Computed values

1. tetragonal NiIn2 (I4/mcm, no. 140): PBEsol V/N 18.1 Å³/atom
2. kotulskite (PdTe) (P63/mmc, no. 194), at 2 GPa: PBEsol (remark: doubtful) λ 0.630; vs experiment: PdTe (P63/mmc) at ambient pressure: electron–phonon coupling constant = 0.7 (polycrystal, by McMillan's formula, McMillan formula from Tc and a Debye temperature of 200 K)
3. rutile MgF2, -1% uniaxial strain along [001]: PBEsol+D3 electron effective mass 0.52 m0
4. tetragonal HfTaC2 (P4/nmm, no. 129), 2 + 2 superlattice: PBEsol V/N 11.5 Å³/atom